We ran SevenNet-l3i5 (machine-learned potential) on an antimony-for-copper substitution (site 1 of 2) in orthorhombic Ba2Br2Cu3O4 (#69) (1 in 9) and found that its energy of substitution is -1.54 eV.
We ran DFT (PBEsol) on a thin film exposing the (100) face of Ge3O8Zn2 (about 10 Å thick (on the ordered crystal's own axes), with Mg for the outermost Zn) and found that its ionization energy is 5.31 eV.
We ran HSE06 hybrid DFT on a selenium-for-nitrogen substitution (next to 2 P) in orthorhombic Mg2N3P (#36) (1 in 18) and found that its a-axis lattice constant is 9.628 Å, its b is 5.670 Å, its lattice parameter c is 5.054 Å, its average nearest-neighbor distance at the 2-coordinate dopant site is 2.219 Å and its relative change in volume per atom is 6.894 %.
When a (0001) slab of trigonal Ba2Ca7 (#162) (9.7 Å film) is calculated with DFT-LDA (remark: doubtful: it includes the strain energy of another functional's geometry), the E_surf is 0.48 J m⁻².
When orthorhombic Al4AsCu2PSe4 (#21) is calculated with rSCAN, the hole effective mass m_h* harmonically averaged over directions is 0.493 m0.
When tetragonal Cu2MoTi3 (#123) is calculated with HSEsol, the V/N is 14.5 Å³ per atom.
When the neutral iron vacancy in trigonal Ba3Fe2O9Ti (#164) (30-atom cell, from the pure elements) is calculated with HSE06 hybrid DFT (remark: doubtful: it includes the strain energy of another functional's geometry), the ΔE_f is 8.40 eV.
We ran HSE06 hybrid DFT on the neutral strontium vacancy in trigonal BiHSrZn (#156) (36-atom cell) and found that its calculated largest eigenvalue gap in the neighborhood of the Fermi level is 1.016 eV and its calculated E_LUMO − E_HOMO is 0.000 eV.
We ran HSE06 hybrid DFT on Rb7KH2Cl2Br4 (Cm) and found that its calculated energy band gap is 4.53 eV.
When a neutral Al vacancy in Ti3Nb2Al2C3 (R-3m) (40-atom cell) is calculated with HSE06 hybrid DFT, the mean density of states in a window of roughly ±0.4 eV centred on E_F is 0.308 states/eV per atom.
We ran PBEsol+DMFT on a (11-20) slab of rhombohedral Co4Pd (#166) (5.1 Å film) and found that its calculated energy band gap is 0.00 eV.
We ran DFT-LDA on a sheet of Zr2TaSe6 (R-3) (2 layers) and found that its workfunction is 5.30 eV.
We ran mBEEF on La5SnTe4 (I4/m) and found that its calculated energy band gap is 0.00 eV.
When La2TaNbO8 (Cm) is calculated with DD-r2SCANH, the calculated energy band gap is 5.13 eV.
We ran HSE06 hybrid DFT on neutral yttrium on the palladium site in hexagonal Ag2Pd3Y3 (#193) (32-atom cell, from the pure elements) (remark: doubtful: it includes the strain energy of another functional's geometry) and found that its ΔE_f is 2.36 eV.
When tetragonal Co2CuHf3 (#123) is calculated with r2SCAN+rVV10, the mean density of states in a window of roughly ±0.4 eV centred on E_F is 0.859 states/eV per atom.
We ran DFT (PBEsol) on Cu2Sb-type manganese aluminum germanide and found that its V/N is 14.4 Å³ per atom. Experiment gives it a volume of 15.15 Å³/atom (diffraction).
We ran DFT (PBEsol) on a thin film exposing the (11-20) face of AlInSc4 (about 7 Å thick, with Cd for the outermost Al) and found that its average nearest-neighbor distance ⟨d_NN⟩ is 2.922 Å, its vertical distance between the top and bottom atoms is 5.221 Å and its substituent–host NN distance in the slab is 2.793 Å.
When orthorhombic ScTi3 (#59) is calculated with r2SCAN meta-GGA, the E_f is 0.05 eV atom⁻¹.
We ran DFT (PBEsol) on a (100) slab of monoclinic CCr2Sc2Si2 (#12) (4.2 Å film) and found that its magnetization M is 0.81 μ_B/atom.
We ran MACE-MPA-0 (machine-learned potential) on an iron-for-palladium substitution (11-fold site) in trigonal dipalladium silicide (Pd2Si) (#157) (1 in 18) and found that its energy of substitution is 1.39 eV.
When an ultrathin sheet of monoclinic Hf3PtSe8 (#12) (2 layers) is calculated with r2SCAN+D3(BJ), the cleavage energy is 0.37 J m⁻².
We ran r2SCAN+rVV10 on the (100) surface of HfRhNiZn (I-4m2) (10.1 Å film) and found that its mean density of states in a window of roughly ±0.2 eV centred on E_F is 0.523 states/eV per atom.
When SrRuRhP2 (I-4m2) is calculated with PET-MAD-S 1.6 (machine-learned potential), the E_f is -1.07 eV atom⁻¹.